{"formula": "layered perovskite RuSr2O4", "case": "(001)-plane biaxial strain: -2.25%", "xc": "r2SCAN+rVV10", "density of electronic states g(E) within roughly 0.2 eV on either side of the Fermi level [states/eV per atom]": 0.411, "strain energy Es [meV/atom]": 17.93, "⟨σ∥⟩ (tension positive) [GPa]": -9.681}
{"formula": "Se", "sg": "P3121", "xc": "WC", "theoretical lowest direct bandgap [eV]": 0.426, "experiment": "smallest direct gap = 1.95 eV (at an unstated temperature)"}